{"compound": "trigonal Ga₄Al₂N₅Sb", "space_group": "P3m1, #156", "method": "HSE06", "density of states N(E) averaged over approximately EF ± 0.4 eV [states/eV per atom]": 0.076}
{"compound": "orthorhombic LaRu₂B₂", "space_group": "Fddd, #70", "method": "SevenNet-l3i5 (machine-learned potential)", "compression modulus [GPa]": 169}
{"compound": "orthorhombic ZrTiPt", "space_group": "Imma, #74", "method": "HISS", "calculated band-gap energy [eV]": 0.00}
{"compound": "monoclinic CsLiTeBr₄Cl₂", "space_group": "C2, #5", "method": "PBEsol", "average volume per atom [A^3/atom]": 35.8}
{"compound": "trigonal Co₂Al₂Si", "space_group": "P3̄m1, #164", "system": "-1% uniaxial strain parallel to [0001]", "method": "r2SCAN", "a-axis length [angstrom]": 3.869, "unit cell dimension c [angstrom]": 4.857, "ρ [g/cc]": 5.274, "mean nearest-neighbour (NN) spacing [angstrom]": 2.360, "minimum first-shell coordination distance d_min of Al [angstrom]": 2.401, "longest Al bond length in the first coordination shell [angstrom]": 2.825}
{"compound": "triclinic LaO₂", "space_group": "P1̄, #2", "method": "r2SCAN", "density of states N(E) averaged over approximately EF ± 0.2 eV [states/eV per atom]": 0.774}
{"compound": "HfSn2Se6", "space_group": "C2/m", "method": "r2SCAN+D3(BJ)", "average volume per atom [A^3/atom]": 26.2}
{"compound": "tetragonal ZrPd₅As", "space_group": "P4/mmm, #123", "method": "PET-OMat-S (machine-learned potential)", "average volume per atom [A^3/atom]": 16.7}
{"compound": "tetragonal ZrGaCd₂", "space_group": "I4/mmm, #139", "method": "PBEsol", "softest optical mode frequency at q = 0 (negative if unstable) [cm-1]": 83.91}
{"compound": "monoclinic TaNbV₃", "space_group": "Cm, #8", "method": "HSE06", "density of states N(E) averaged over approximately EF ± 0.2 eV [states/eV per atom]": 0.936}
{"compound": "tetragonal Al₅As₂Sb₃", "space_group": "I4̄m2, #119", "method": "PBEsol", "remark": "without LO-TO splitting", "top zone-centre optical mode [cm-1]": 352}
{"compound": "ZrCuSiAs-type LaZnAsO", "method": "DD-RSH-CAM", "calculated band-gap energy [eV]": 1.61, "experiment": "band gap = 1.5 eV (tetragonal ZrCuSiAs-type, quoted from earlier work)"}
{"compound": "orthorhombic PdZn₃", "space_group": "Cmcm, #63", "method": "r2SCAN+SOC", "density of states N(E) averaged over approximately EF ± 0.2 eV [states/eV per atom]": 0.281}
{"compound": "MgBeGe2AsP3", "space_group": "P1", "method": "PBEsol", "polycrystalline P-wave velocity [km s⁻¹]": 5.991, "transverse wave speed cT in a polycrystalline solid [km s⁻¹]": 3.364, "Debye temperature ΘD from the average sound velocity [K]": 409.8}
{"compound": "tetragonal Zr₄Ru", "space_group": "I4/m, #87", "method": "PBEsol+DMFT", "calculated band-gap energy [eV]": 0.00}
{"compound": "WMo2STe3Se2", "space_group": "Cm", "method": "LDA", "average volume per atom [A^3/atom]": 21.8}